r2SCAN gives Ta5Re2Ni2C3 in I4/mmm a volume of 12.8 A^3/atom.

r2SCAN+rVV10 gives AgIn₂S₃Cl in R3̄m, No. 166 a volume of 22.9 A^3/atom.

r2SCAN gives TiTc₃ in Fm3̄m, No. 225 a volume of 14.5 A^3/atom.

r2SCAN+U+rVV10 predicts that ZrTi₂Cl₆ in C2/m, No. 12 has a volume of 22.9 A^3/atom.

r2SCAN+rVV10 predicts that Nb2V2O7F5 in P1 has a volume of 13.4 A^3/atom.

r2SCAN gives LiLa2P2 in P4/nmm a volume of 23.9 A^3/atom.

r2SCAN+rVV10 gives Na₃SbSe₃ in P2₁3, No. 198 a volume of 25.4 A^3/atom.

r2SCAN+U+rVV10 gives MnFeCl₆ in P1, No. 1 a volume of 23.2 A^3/atom.

HSEsol gives AgAlS₂ in R3̄m, No. 166 a volume of 16.9 A^3/atom. When AgAlS2 (P3m1) is measured, the volume is 18.14 Å³/atom (diffraction).

r2SCAN gives Ba₃SrNb₂O₉ in P6₃/m, No. 176 a volume of 16.5 A^3/atom. In experiments on Ba3SrNb2O9 (P63/m), the volume is 16.36 Å³/atom (diffraction).

r2SCAN gives Ba₄CdS₅ in I4/m, No. 87 a volume of 30.6 A^3/atom.

r2SCAN gives MnFeGe in P4/nmm, No. 129 a volume of 13.5 A^3/atom.